KTa(BO$_{3}$)$_{2}$ (No. 205) / HSE06 / calculated smallest direct band-gap energy E$_{g}$,dir: 5.36 eV
Mg$_{8}$InTe$_{6}$Se$_{3}$ (No. 1) / HSEsol / calculated smallest direct band-gap energy E$_{g}$,dir: 1.33 eV / calculated band gap with SOC: 1.05 eV / ρ: 3.92 g/cc / energy relative to the most stable decomposition products: 72 meV atom⁻¹
Cd$_{10}$P$_{2}$O$_{4}$S$_{9}$F$_{4}$ (No. 82) / HSE06 / calculated smallest direct band-gap energy E$_{g}$,dir: 2.31 eV
LiB$_{3}$N (No. 164) / HSE06 / calculated smallest direct band-gap energy E$_{g}$,dir: 3.56 eV
B$_{13}$C$_{3}$N$_{12}$ (No. 174) / HSE06 / calculated smallest direct band-gap energy E$_{g}$,dir: 1.40 eV
Cd$_{2}$AlSbO$_{6}$ (No. 14) / HSE06 / calculated smallest direct band-gap energy E$_{g}$,dir: 3.37 eV / calculated band gap with SOC: 3.37 eV
CsLiTe (P4/nmm) / HSE06 / calculated smallest direct band-gap energy E$_{g}$,dir: 3.08 eV
Co$_{2}$Ge$_{3}$SbO$_{12}$ (No. 4) / r²SCAN+U / calculated smallest direct band-gap energy E$_{g}$,dir: 1.04 eV
InGeO$_{3}$ (No. 162) / HSE06 / calculated smallest direct band-gap energy E$_{g}$,dir: 3.01 eV / calculated band gap with SOC: 2.72 eV
Cs$_{2}$CaAt$_{2}$I$_{2}$ (No. 139) / HSE06 / calculated smallest direct band-gap energy E$_{g}$,dir: 4.38 eV
calcium lead sulfide (CaPbS$_{2}$) (No. 141) / HSE06 / calculated smallest direct band-gap energy E$_{g}$,dir: 2.03 eV
Ag$_{2}$BeSiO$_{4}$ (No. 29) / HSE06 / calculated smallest direct band-gap energy E$_{g}$,dir: 2.32 eV
Mg$_{3}$Se$_{2}$S (No. 194) / HSE06 / calculated smallest direct band-gap energy E$_{g}$,dir: 3.58 eV / ρ: 3.73 g/cc / energy relative to the most stable decomposition products: 36 meV atom⁻¹
silver bismuth fluoride (AgBiF$_{4}$) (No. 141) / HSE06 / calculated smallest direct band-gap energy E$_{g}$,dir: 4.86 eV / calculated band gap with SOC: 4.13 eV
double perovskite La$_{2}$MgGeO$_{6}$ / HSE06 / calculated smallest direct band-gap energy E$_{g}$,dir: 6.11 eV / calculated band gap with SOC: 5.98 eV
AlSi$_{4}$C$_{4}$N (No. 160) / HSE06 / calculated smallest direct band-gap energy E$_{g}$,dir: 4.20 eV
WMoS4 (P-6m2) / HSE06 / calculated smallest direct band-gap energy E$_{g}$,dir: 1.90 eV / calculated band gap with SOC: 1.33 eV [measured: WMoS4 (alloy, P63/mmc): smallest direct gap = 1.92 eV (80 K, reflectance), band gap = 1.4 eV (photoluminescence at ambient conditions)]
strontium zinc telluride (SrZn$_{3}$Te$_{4}$) (No. 121) / HSE06 / calculated smallest direct band-gap energy E$_{g}$,dir: 1.86 eV
wolframite indium niobate / HSE06 / calculated smallest direct band-gap energy E$_{g}$,dir: 4.96 eV / calculated band gap with SOC: 4.84 eV
yttrium manganese sulfide (Y$_{4}$MnS$_{7}$) (No. 8) / HSE06 / calculated smallest direct band-gap energy E$_{g}$,dir: 1.98 eV / calculated band gap with SOC: 1.79 eV
Ca$_{4}$H$_{5}$(NH)(NH$_{2}$) (No. 8) / r²SCAN / calculated smallest direct band-gap energy E$_{g}$,dir: 2.94 eV
zinc gallium zirconium nitride (ZnGaZrN$_{3}$) (No. 186) / HSE06 / calculated smallest direct band-gap energy E$_{g}$,dir: 3.35 eV / calculated band gap with SOC: 2.85 eV / ρ: 6.20 g/cc / energy relative to the most stable decomposition products: 19 meV atom⁻¹
potassium lithium manganese oxide (K$_{2}$Li$_{3}$MnO$_{4}$) (No. 142) / r²SCANh / calculated smallest direct band-gap energy E$_{g}$,dir: 2.63 eV / ρ: 2.72 g/cc / energy relative to the most stable decomposition products: 21 meV atom⁻¹
ZnBe2O3 (Cmc21) / HSE06 / calculated smallest direct band-gap energy E$_{g}$,dir: 5.83 eV